[HSE06+D3] C8H20AuF6N4P in C2/m, at p = 3 GPa: unit cell dimension a = 11.95 Å, b = 6.635 Å, c-axis lattice parameter = 8.234 Å, ρ_calc = 2.642 g/cm^3, mean distance to the closest neighbouring atom = 1.217 Å, shortest Au–neighbor distance in the first coordination shell = 2.040 Å; vs experiment: C8H20AuF6N4P (C2/m): a = 12.255, b = 7.216, c = 8.599 Å (single crystal, 90 K, single-crystal X-ray diffraction, on the paper's own axes)
[PBEsol] Co2Ta in Fd-3m, ferromagnetic configuration: unit cell dimension a = 6.638 Å, ρ_calc = 13.57 g/cm^3, mean distance to the closest neighbouring atom = 2.482 Å; vs experiment: Co2Ta (α, MgZn2 type, P63/mmc): density = 12.73 g/cm³ (X-ray density, X-ray diffraction); Co2Ta (MgCu2 type (C15), Fd-3m): a = 6.72 Å
[r2SCAN] NiCo2Mo3Si3 in P3m1: unit cell dimension a = 3.795 Å, c-axis lattice parameter = 10.20 Å, ρ_calc = 7.167 g/cm^3, mean distance to the closest neighbouring atom = 2.341 Å
[PBEsol] Mn3Ge in P6_3/mmc, at p = 16 GPa: unit cell dimension a = 4.973 Å, c-axis lattice parameter = 4.022 Å, ρ_calc = 9.152 g/cm^3, mean distance to the closest neighbouring atom = 2.433 Å, shortest Ge–neighbor distance in the first coordination shell = 2.487 Å, distance from germanium to the furthest atom in its first coordination sphere = 2.495 Å; vs experiment: Mn3Ge (hexagonal DO19, P63/mmc) at ambient pressure: a = 5.36, c = 4.32 Å
[r2SCAN] W, -0.75% uniaxial strain parallel to [111]: unit cell dimension a = 3.169 Å, ρ_calc = 19.18 g/cm^3, mean distance to the closest neighbouring atom = 2.727 Å, shortest W–neighbor distance in the first coordination shell = 2.727 Å, distance from tungsten to the furthest atom in its first coordination sphere = 2.750 Å, average transverse strain = 0.203 %; vs experiment: unstrained W (cubic, Im-3m): a = 3.165 Å (293 K, asymmetric X-ray film method), density = 19.3 g/cm³
[PBEsol] Cu3La3Sb4 in I-43d, at p = 4 GPa: unit cell dimension a = 9.601 Å, ρ_calc = 8.215 g/cm^3, mean distance to the closest neighbouring atom = 2.754 Å, shortest Cu–neighbor distance in the first coordination shell = 2.675 Å, distance from copper to the furthest atom in its first coordination sphere = 2.940 Å, (V − V0)/V0 = -4.447 %; vs experiment: Cu3La3Sb4 (I-43d) at ambient pressure: a = 9.83 Å
[PBEsol] TiWAl10 in P312, +0.5% biaxial strain in the (0001) plane: unit cell dimension a = 4.927 Å, c-axis lattice parameter = 8.934 Å, ρ_calc = 4.435 g/cm^3, mean distance to the closest neighbouring atom = 2.757 Å, shortest Ti–neighbor distance in the first coordination shell = 2.789 Å, distance from titanium to the furthest atom in its first coordination sphere = 2.844 Å
[PBEsol] SrRh2O6 in P-31m: unit cell dimension a = 5.198 Å, c-axis lattice parameter = 5.154 Å, ρ_calc = 5.362 g/cm^3, mean distance to the closest neighbouring atom = 1.996 Å
[HSE06+D3] AlGaSe2 in P-6m2, ε_biax = -2% in the (0001) plane: unit cell dimension a = 3.674 Å, c-axis lattice parameter = 16.73 Å, ρ_calc = 4.323 g/cm^3, mean distance to the closest neighbouring atom = 2.428 Å, shortest Al–neighbor distance in the first coordination shell = 2.423 Å, distance from aluminum to the furthest atom in its first coordination sphere = 2.573 Å
[HSE06+D3] C6H5IN2 in P-1, at 4 GPa: unit cell dimension a = 5.726 Å, b = 7.736 Å, c-axis lattice parameter = 7.858 Å, ρ_calc = 2.554 g/cm^3, mean distance to the closest neighbouring atom = 1.200 Å, average distance from the I site to the atoms in its nearest-neighbour shell = 2.401 Å
[r2SCAN] Al2Mo5Ti in P-4m2: unit cell dimension a = 4.972 Å, c-axis lattice parameter = 4.933 Å, ρ_calc = 7.919 g/cm^3, mean distance to the closest neighbouring atom = 2.549 Å
[PBEsol] Cu4NiPt5 in P4/mmm: unit cell dimension a = 2.720 Å, c-axis lattice parameter = 17.83 Å, ρ_calc = 16.22 g/cm^3, mean distance to the closest neighbouring atom = 2.615 Å
[HSE06] BaSi2 in P4_332, at p = 3 GPa: unit cell dimension a = 6.607 Å, ρ_calc = 4.455 g/cm^3, mean distance to the closest neighbouring atom = 2.712 Å, shortest Ba–neighbor distance in the first coordination shell = 3.324 Å, distance from barium to the furthest atom in its first coordination sphere = 3.357 Å, (V − V0)/V0 = -4.557 %; vs experiment: BaSi2 (P4332) at ambient pressure: a = 6.715 Å; BaSi2 (orthorhombic BaSi2 type, Pnma) at ambient pressure: density = 3.54 g/cm³
[r2SCAN] CuCoY4S2 in Amm2: unit cell dimension a = 3.957 Å, b = 3.850 Å, c-axis lattice parameter = 22.13 Å, ρ_calc = 5.341 g/cm^3, mean distance to the closest neighbouring atom = 2.687 Å, shortest Cu–neighbor distance in the first coordination shell = 2.476 Å
[r2SCAN] NbZr5C5 in C2/m: unit cell dimension a = 10.40 Å, b = 4.664 Å, c-axis lattice parameter = 6.608 Å, ρ_calc = 6.649 g/cm^3, mean distance to the closest neighbouring atom = 2.275 Å, β (conventional cell) = 108.4 deg
[PBEsol] KIBr2 in P6_3/mmc: unit cell dimension a = 5.276 Å, c-axis lattice parameter = 15.97 Å, ρ_calc = 2.810 g/cm^3, mean distance to the closest neighbouring atom = 2.857 Å
[r2SCAN] brownmillerite Sr2In2O5 in Ima2, +1.6% biaxial strain in the (100) plane: unit cell dimension a = 15.64 Å, b = 6.176 Å, c-axis lattice parameter = 5.940 Å, ρ_calc = 5.614 g/cm^3, mean distance to the closest neighbouring atom = 2.180 Å, shortest In–neighbor distance in the first coordination shell = 2.032 Å; vs experiment: Sr2In2O5 (Ima2): a = 15.84, b = 6.049, c = 5.81 Å (diffraction, on the paper's own axes)
[HSE06] chalcopyrite ZnSiP2: unit cell dimension a = 5.403 Å, c-axis lattice parameter = 10.46 Å, ρ_calc = 3.379 g/cm^3, mean distance to the closest neighbouring atom = 2.285 Å, shortest P–neighbor distance in the first coordination shell = 2.254 Å, distance from phosphorus to the furthest atom in its first coordination sphere = 2.380 Å; vs experiment: a = 5.4, c = 10.441 Å (chalcopyrite, 298 K), density = 3.39 g/cm³ (X-ray)
[r2SCAN] Ti2AlAuO6 in P4/mmm, at p = 3 GPa: unit cell dimension a = 3.790 Å, c-axis lattice parameter = 7.536 Å, ρ_calc = 6.377 g/cm^3, mean distance to the closest neighbouring atom = 2.015 Å, shortest Al–neighbor distance in the first coordination shell = 2.381 Å, distance from aluminum to the furthest atom in its first coordination sphere = 2.680 Å
[r2SCAN] In4PAs2Sb in I-4: unit cell dimension a = 6.169 Å, c-axis lattice parameter = 12.32 Å, ρ_calc = 5.394 g/cm^3, mean distance to the closest neighbouring atom = 2.631 Å
[r2SCAN+D3(BJ)] Sc2Si4O11 in P-1, -0.8% uniaxial strain along [100]: unit cell dimension a = 5.246 Å, b = 5.297 Å, c-axis lattice parameter = 9.840 Å, ρ_calc = 2.596 g/cm^3, mean distance to the closest neighbouring atom = 1.663 Å, shortest Sc–neighbor distance in the first coordination shell = 1.816 Å
[r2SCAN] InNi2CoSb in P-6m2: unit cell dimension a = 4.139 Å, c-axis lattice parameter = 5.153 Å, ρ_calc = 8.967 g/cm^3, mean distance to the closest neighbouring atom = 2.470 Å, shortest In–neighbor distance in the first coordination shell = 2.577 Å, distance from indium to the furthest atom in its first coordination sphere = 2.734 Å
[r2SCAN] ZrTi7N4 in Amm2, +2.4% uniaxial strain along [100]: unit cell dimension a = 6.276 Å, b = 6.966 Å, c-axis lattice parameter = 7.132 Å, ρ_calc = 5.137 g/cm^3, mean distance to the closest neighbouring atom = 2.081 Å, shortest N–neighbor distance in the first coordination shell = 2.031 Å
[PBE+U] Co2Ca3O6 in R-3c: unit cell dimension a = 9.116 Å, c-axis lattice parameter = 10.46 Å; vs experiment: a = 9.079, c = 10.381 Å